{"compound": "Ti2CoCu", "space_group": "P4mm", "system": "(110) surface plane, 8.6 Å film", "method": "r²SCAN+rVV10", "remark": "doubtful", "work function Φ [eV]": 4.25}
{"compound": "PtTe5", "space_group": "P2/m", "system": "(100) surface, 10.2 Å film", "method": "vdW-DF3-opt2", "work function Φ [eV]": 4.96}
{"compound": "MgNiSi", "space_group": "P4/nmm", "system": "(100) surface plane, 3.8 Å film", "method": "r²SCAN+rVV10", "remark": "doubtful", "work function Φ [eV]": 4.30}
{"compound": "NbW2S3Te3", "space_group": "Cm", "system": "sheet, 2 layers", "method": "TASK", "remark": "doubtful", "work function Φ [eV]": 4.76}
{"compound": "ordered In0.5Ga0.5As", "space_group": "Pmc2_1", "system": "(010) surface plane, 7.2 Å film", "method": "r2SCAN", "conduction band minimum below the vacuum level [eV]": 3.77}
{"compound": "MgVI4", "space_group": "R-3m", "system": "Sr substituting for Mg, 1 in 4", "method": "LDA", "remark": "doubtful: it includes the strain energy of another functional's geometry", "substitution energy E_sub [eV]": -1.41}
{"compound": "ordered Hf1.5Ti0.5Pd", "space_group": "P4mm", "system": "(110) surface plane, 4.6 Å film", "method": "HSE06", "remark": "doubtful: it includes the strain energy of another functional's geometry", "γ_surf [J/m2]": 1.90}
{"compound": "GeCu2O4", "space_group": "C2/c", "system": "Pb substituting for Ge, 1 in 4", "method": "r²SCAN+rVV10", "total spin moment ms of the cell [Bohr magnetons]": 0.000, "highest spin moment of any atom [Bohr magnetons]": 0.680}
{"compound": "YO", "space_group": "R-3m", "method": "HISS+SOC", "theoretical VBM–CBM gap [eV]": 0.00}
{"compound": "TiNb2WAl12", "space_group": "Cmm2", "system": "neutral antisite Nb on the Al sublattice (Nb(Al)) (next to 8 Al, 1 Nb, 1 Ti and 2 W), 48-atom cell", "method": "HSE06", "electronic density of states near the Fermi level (within about 0.4 eV) [states/eV per atom]": 0.186}
{"compound": "Hf2Ta2S3Se5", "space_group": "Pm", "method": "LDA", "electronic density of states near the Fermi level (within about 0.4 eV) [states/eV per atom]": 0.367}
{"compound": "Mg2YAu2", "space_group": "I4/mmm", "system": "(100) surface plane, 4.0 Å film", "method": "r²SCAN+SOC", "electronic density of states near the Fermi level (within about 0.2 eV) [states/eV per atom]": 0.741}
{"compound": "Pd5InSb", "space_group": "P4/mmm", "system": "substitutional Co impurity at the Pd site (Co(Pd)) (12-fold site), 1 in 20", "method": "r2SCAN", "a-axis length [Å]": 4.069, "c-axis lattice parameter [Å]": 7.290, "mean dopant–neighbour distance over the 12 closest atoms [Å]": 2.818, "change in average atomic volume [%]": -0.248}
{"compound": "WAl12", "space_group": "Im-3", "system": "substitutional Sn impurity at the Al site (Sn(Al)), 1 in 24", "method": "PBEsol", "remark": "doubtful", "substitution energy E_sub [eV]": 0.41}
{"compound": "InSnI3", "space_group": "C2/m", "method": "PBEsol", "transverse acoustic velocity vT in polycrystalline form [km/s]": 1.149, "Debye temperature from elastic constants [K]": 112.3}
{"compound": "MgZn2O3", "space_group": "P2_1/m", "method": "HSE06", "theoretical widest band gap in the vicinity of the Fermi level [eV]": 3.662, "theoretical energy gap between occupied and unoccupied states [eV]": 3.662, "measured": "MgZn2O3 (alloy, P63mc): band gap 3.99 eV (film, optical transmission)"}
{"compound": "MgMn2Cl6", "space_group": "C2/m", "system": "neutral Mg vacancy, 36-atom cell, from the pure elements", "method": "r2SCAN", "remark": "not the ground state; doubtful: it includes the strain energy of another functional's geometry", "defect formation energy [eV]": 5.88}
{"compound": "AuCuF6", "space_group": "P2_1/c", "system": "(010) surface plane, 8.3 Å film", "method": "HSE06", "remark": "doubtful: it includes the strain energy of another functional's geometry", "γ_surf [J/m2]": 0.04}
{"compound": "ThCd2", "space_group": "P6/mmm", "system": "(10-11) surface plane, 8.0 Å film", "method": "PBEsol", "work function Φ [eV]": 3.67}
{"compound": "LaYCu4O8", "space_group": "I-4", "method": "MACE-MPA-0 (machine-learned potential)", "transverse acoustic velocity vT in polycrystalline form [km/s]": 2.833, "Debye temperature from elastic constants [K]": 416.8}
{"compound": "In2Al3P4Sb", "space_group": "R3m", "system": "(11-20) surface plane, 4.1 Å film", "method": "sX-LDA", "VBM depth below vacuum [eV]": 6.01}
{"compound": "Cd2SnO4", "space_group": "Pbam", "system": "Ru substituting for Sn, 1 in 4", "method": "SCAN+rVV10", "theoretical widest band gap in the vicinity of the Fermi level [eV]": 0.301, "theoretical energy gap between occupied and unoccupied states [eV]": 0.025}
{"compound": "Pt8Ni", "space_group": "I4/mmm", "system": "(001) surface plane, 3.9 Å film", "method": "HSE06", "magnetization M [μ_B/atom]": 0.38}
{"compound": "Mo3Te2Se4", "space_group": "Cm", "method": "TPSS", "hole effective mass (harmonic mean over directions) [m_0]": 1.093}
{"compound": "NdBi2O4I", "space_group": "P4/mmm", "system": "substitutional La impurity at the Nd site (La(Nd)), 1 in 4", "method": "HSE12s", "total spin moment ms of the cell [Bohr magnetons]": 9, "highest spin moment of any atom [Bohr magnetons]": 2.850}
{"compound": "ilmenite-type LN", "system": "substitutional Bi impurity at the Nb site (Bi(Nb)), 1 in 8", "method": "HSE06", "substitution energy E_sub [eV]": 8.03}
{"compound": "RuNi4Al5", "space_group": "P4/mmm", "system": "(110) surface plane, 8.2 Å film", "method": "r²SCAN+rVV10", "γ_surf [J/m2]": 2.10}
{"compound": "BaN6 (barium azide)", "space_group": "P2_1/m", "method": "HISS", "theoretical smallest valence-to-conduction band gap at the same k-point [eV]": 5.644}
{"compound": "V2IrCoGe2", "space_group": "Pm", "system": "substitutional Pd impurity at the Ir site (Pd(Ir)) (site 3 of 4), 1 in 8", "method": "LDA", "remark": "doubtful: it includes the strain energy of another functional's geometry", "substitution energy E_sub [eV]": 0.65}
{"compound": "BaTi4O6", "space_group": "P4/mmm", "system": "Hf substituting for Ti (4-fold site), 1 in 12", "method": "r2SCAN", "electronic density of states near the Fermi level (within about 0.4 eV) [states/eV per atom]": 0.396}
{"compound": "In2Al2BAs4P", "space_group": "Cm", "method": "PET-OMat-S+D3(BJ) (machine-learned potential)", "longitudinal acoustic velocity (polycrystalline average) [km/s]": 4.977, "transverse acoustic velocity vT in polycrystalline form [km/s]": 2.675, "Debye temperature from elastic constants [K]": 317.3}
{"compound": "Ga2Al6As5Sb3", "space_group": "Cm", "system": "neutral antisite Sb on the As sublattice (Sb(As)) (site 4 of 5), 48-atom cell", "method": "HSE06", "theoretical widest band gap in the vicinity of the Fermi level [eV]": 0.793, "theoretical energy gap between occupied and unoccupied states [eV]": 0.793}